Simulation summary

Q: What does GGA-PBEsol give for LaYSiN2O2 [P3m1]?
A: The electron effective mass m* is 0.40 m_e.

Q: What does GGA-PBEsol give for Cu₂AuTe₆ [#162]?
A: The lowest optical-branch frequency at the BZ center (negative for an imaginary mode) is 43.54 cm-1.

Q: What does GGA-PBEsol give for Ti₂NbMoCo₄Al₄ [#8]?
A: The atomic volume is 13.3 Å³ per atom.

Task: estimate the HSE06+D3 result for C₅FeO₅ [#15] (under biaxial strain of -2.4% in the (100) plane).
Answer: a 11.86 angstrom, b-axis length 6.583 angstrom, c lattice constant 9.083 angstrom, crystal density 1.925 g/cm^3, average nearest-neighbor distance ⟨d_NN⟩ 1.202 angstrom and shortest C–neighbor distance in the first coordination shell 1.141 angstrom
Experimentally, C5FeO5 (C2/c) has a = 11.71, b = 6.8, c = 9.28 Å (X-ray diffraction, on the paper's own axes).

Task: estimate the LDA result for Ni2Cu4Al [C2/m].
Answer: calculated electronic band gap 0.00 eV

Task: estimate the GGA-PBEsol result for Ni₃Au₂AgSb₂ [#38].
Answer: E_f 0.06 eV atom⁻¹

Task: estimate the HSE06 result for MgPbP₂ [#122].
Answer: E_onset (α = 10 μm⁻¹) 2.059 eV, R at 589 nm 36.18 %, index of refraction n for 589 nm light 3.937, extinction coefficient k at 589 nm 0.549, index of refraction n for 193 nm light 1.800 and extinction coefficient k at 193 nm 2.459

Q: What does r²SCAN give for AuGaTe₂ [#122]?
A: The atomic volume is 30.0 Å³ per atom.